First-principles data

According to r2SCANh, HgZn2Te3 [#1] (+2.4% axial strain along [001] at fixed cross-section) has a computed Eg (direct) of 1.069 eV. At the DFT-LDA level, columbite-type SnO2 (uniaxially strained by -1.2% along [001]) shows a computed Eg (direct) of 1.370 eV. As measured, SnO2 (Pbcn) has a band gap of 3.74 eV (film, optical transmission). At the HSE06 hybrid DFT level, Ga4SiC4 [#186] ((0001) in-plane biaxial strain of +0.75%) shows a computed Eg (direct) of 2.795 eV. According to HSE06 hybrid DFT, hexagonal GeO2 (uniaxially strained by -2% along [0001]) has a computed Eg (direct) of 5.647 eV. Experiment gives unstrained GeO2 (hexagonal, quartz type, P3121) a band gap of 6.6 eV. According to r2SCAN+D3(BJ), ZrPtS4 [P2/m] (-1% biaxial strain in the (100) plane) has a computed Eg (direct) of 1.100 eV. According to GW (G₀W₀@r2SCAN), Al2PAs [#160] (-2.4% equibiaxial strain in (10-10), other strain components zero) has a computed Eg (direct) of 3.000 eV. According to M05-2X, C14H24Ge2 [#12] has a computed Eg (direct) of 8.534 eV. At the HSE06 hybrid DFT level, Sr2LuIn3O8 [R-3m] shows a computed Eg (direct) of 3.490 eV. According to evGW0@r2SCAN, Mg2GaAl3O8 [R3m] has a computed Eg (direct) of 6.862 eV. According to HSE06+D3(BJ), N [P42/mnm] has a computed Eg (direct) of 9.062 eV. In experiments on N2 (Pa-3), the optical gap is 8.5 eV (film, 6 K, VUV absorption). According to HSE06+D3, CH3N3O2S [#2] (uniaxially strained by +3% along [001]) has a computed Eg (direct) of 5.909 eV, a hole effective mass mh* harmonically averaged over directions of 4.956 m_0, an energy difference ΔE with respect to the unstrained lattice of 0.181 meV/atom and an applied uniaxial stress (σ > 0 for tension) of 0.206 GPa. At the EV93 level, YbI2 [#58] (applied [001]–[100] shear of +5.4%) (remark: 4f levels left out) shows a computed Eg (direct) of 4.173 eV. According to optB86b-vdW, C3H5NTe2 [#2] (at 2 GPa) has a computed Eg (direct) of 1.832 eV. At the TM level, KSbI4 [C2/m] (+0.75% biaxial strain in the (100) plane) shows a computed Eg (direct) of 1.697 eV. According to LAK, Pb2BaP2O8 [#160] has a computed Eg (direct) of 4.508 eV. At the GW (G₀W₀@PBE) level, SiO2 [P6222] (+1.6% uniaxial strain along [0001]) shows a computed Eg (direct) of 8.853 eV. In experiments on unstrained SiO2 (P42/mnm), the optical gap is 8.75 eV (single crystal, 290 K, optical absorption threshold).